DFT results

Si8C7ONH [P3m1, no. 156] was studied in r²SCAN, where its volume equals 10.4 Å^3/atom.
Within r²SCAN, RuTa2Si [P4_2/n, no. 86] is found to have an E_f of -0.56 eV per atom.
Within r²SCAN, Rh3Ru4Co [P-6m2, no. 187] is found to have an energy lowering from the most stable collinear to a spiral spin structure of 0.0 meV per magnetic atom, a spin-spiral twist rate q of 0 ° per nm and an angle away from parallel or antiparallel alignment for the spiral's nearest rotating spins of 0.00 deg.
Ga2Mg2O5 [P2_1/m, no. 11] was studied in r²SCAN, where its mass density equals 4.93 g/cm^3, its energy relative to competing phases equals 25 meV/atom and its crystal binding energy relative to isolated atoms equals 5.09 eV per atom.
Within r2SCAN+rVV10, pyrite-type SiN2 is found to have a mass density of 4.27 g/cm^3, an energy relative to competing phases of 328 meV/atom and a crystal binding energy relative to isolated atoms of 5.52 eV per atom.
Within r²SCAN, IrMgNaH6 [R-3m, no. 166] is found to have a volume of 9.0 Å^3/atom.
Within r²SCAN, Zr2CrGe2 [P4/mbm] is found to have a calculated energy gap of 0.00 eV.
Within HSE, LiInSe2 [Pna21] is found to have a calculated energy gap of 2.66 eV. Measurements on it find a band gap of 2.83 eV (300 K, UV-vis-NIR transmission).